Computed values

When BAs (R-3m) is calculated with B1WC, the theoretical band gap is 1.00 eV. When BAs (cubic (zinc blende), F-43m) is measured, the band gap is 1.82 eV (single crystal, 300 K, UV-visible absorption).
When RbKCd2As2 (P4mm) is calculated with PET-OMAD-S (machine-learned potential), the elastic constant C44 is 11.56 GPa, the Poisson's ratio (Hill average) is 0.244, the longitudinal speed of sound in a polycrystal is 3.011 km/s, the transverse speed of sound in a polycrystal is 1.752 km/s and the elastic Debye temperature is 190.9 K.
We ran r2SCAN meta-GGA on Hf5Ni3 (P4/mmm) and found that its density of states within about 0.2 eV of the Fermi level is 0.791 states/eV per atom.
When TaRh (Pmma) is calculated with GGA-PBEsol, the density of states within about 0.2 eV of the Fermi level is 0.945 states/eV per atom and the mean Fermi velocity is 4.177 10⁵ m/s.
When LaIr (R-3m) is calculated with GGA-PBEsol, the volume is 29.3 Å³/atom.
When Hg3CdSeTe3 (Pmm2) is calculated with Stillinger-Weber (force field) (remark: without LO-TO splitting), the highest zone-center phonon is 203 cm-1.
When HfGeO4 (Cmmm) is calculated with GGA-PBEsol, the bulk modulus is 226 GPa. As measured, HfGeO4 (I41/a) has a bulk modulus of 242 GPa.
When Mg4S2SeTe (Amm2) is calculated with HSE06 hybrid DFT, the theoretical band gap is 2.53 eV.
When tungsten diphosphide (C2/m) (under biaxial strain of +3% in the (100) plane, other dimensions fixed) is calculated with r2SCAN meta-GGA (remark: without LO-TO splitting), the highest zone-center phonon is 448 cm-1. Measurements on unstrained WP2 (C2/m) find a highest zone-centre phonon of 508 cm⁻¹ (single crystal, Raman scattering).
When Rb3K3Hg3Te2Se (Imm2) (at 4 GPa) is calculated with M08-HX, the theoretical band gap is 4.56 eV.
We ran GGA-PBEsol on V4Ni (C2/m) and found that its formation energy is -0.07 eV/atom.
When In2Al2N3P (Cm) (ε = +1.5% along [001], all other strain components zero) is calculated with HSE03, the theoretical smallest direct gap is 0.301 eV, the energy relative to the unstrained cell is 2.350 meV/atom and the uniaxial stress, positive in tension is 3.375 GPa.
When Rh3Sn (Pm-3m) (lattice parameters set to Ni3Sn values) is calculated with DFT-LDA, the density of states within about 0.2 eV of the Fermi level is 0.786 states/eV per atom and the mean Fermi velocity is 4.048 10⁵ m/s.
We ran r2SCAN meta-GGA on Heusler LuPd2Sn (applied [001]–[110] shear of +0.75%) and found that its lowest optical phonon at the zone centre (negative if imaginary) is 71.60 cm⁻¹, its electron-phonon coupling constant λ is 0.846 and its electrons' mean free path at 300 K is 4.200 nm. Measurements on unstrained LuPd2Sn (Fm-3m) find an electron–phonon coupling constant of 0.58 (polycrystal, by McMillan's formula, inverted McMillan formula from Tc and the Debye temperature).
We ran PET-MAD-S 1.6 (machine-learned potential) on SrLa3Al8 (P3m1) and found that its lowest optical phonon at the zone centre (negative if imaginary) is 74.33 cm⁻¹.
When LiAgGa2Te4 (I-4) is calculated with GGA-PBEsol, the volume is 29.5 Å³/atom.
When InGaSe2 (Cm) is calculated with r2SCAN+rVV10, the theoretical smallest direct gap is 1.699 eV.
We ran PBEsol+U on MgCd2ZnSe4 (Cm) and found that its hole mass (harmonic mean over directions) is 0.314 m_e and its energy of mixing from Cd3ZnSe4 and Mg3ZnSe4 in the Cm structure is 3.593 meV/atom.
We ran HSE06 hybrid DFT on Cr6N (P-31m) and found that its density of states within about 0.2 eV of the Fermi level is 0.580 states/eV per atom.
We ran r2SCAN meta-GGA on TaV3Ga2C2 (P3m1) and found that its volume is 12.4 Å³/atom.
When Cd3HgS4 (R3m) is calculated with GGA-PBEsol, the lowest optical phonon at the zone centre (negative if imaginary) is 24.91 cm⁻¹ and the lattice thermal conductivity across the c axis at 300 K is 3.664 W/(m K).
We ran r2SCAN+D3(BJ) on Ag4Al3 (Immm) and found that its volume is 16.0 Å³/atom.
We ran r2SCAN meta-GGA on TaWNb2C4 (Pmm2) (lattice parameters set to TaWMo2C4 values) and found that its electron-phonon coupling constant λ is 0.939 and its electrons' mean free path at 300 K is 2.440 nm.
We ran GGA-PBEsol on HZO (P21/m) and found that its volume is 20.7 Å³/atom.